Calculated properties

| formula | symmetry | functional | volume [Å³ per atom] | measured |
|---|---|---|---|---|
| PbHfS3 | Pnma | HSE06+D3 | 22 | volume 23.40 Å³/atom (diffraction) |
| AcP | Fm-3m | r2SCAN meta-GGA | 31 | - |
| Dy3SbO3 | C2/m | r²SCAN0 | 18 | - |
| Sc3GaO6 | Ia-3 | r²SCAN+U | 11 | - |
| LiNb3O8 | P21/c | r2SCAN meta-GGA | 11 | volume 11.40 Å³/atom (diffraction) |
| Sr2CoScAsO3 | P4/nmm | r2SCAN meta-GGA | 16 | - |
| Fe3RhAs8 | P2/m | r2SCAN meta-GGA | 16 | - |
| Ni3Be2Si | P-3m1 | r²SCAN+rVV10 | 9 | - |
| β-MoB | Cmcm | r2SCAN meta-GGA | 10 | MoB (I41/amd): volume 10.23 Å³/atom (diffraction) |
| Sc5Ge2Se2 | Cmce | r2SCAN meta-GGA | 20 | - |
| HgSn3SbP | P2_1/m | r²SCAN+rVV10 | 27 | - |
| ZrTi2Bi | P42/mmc | r2SCAN meta-GGA | 20 | - |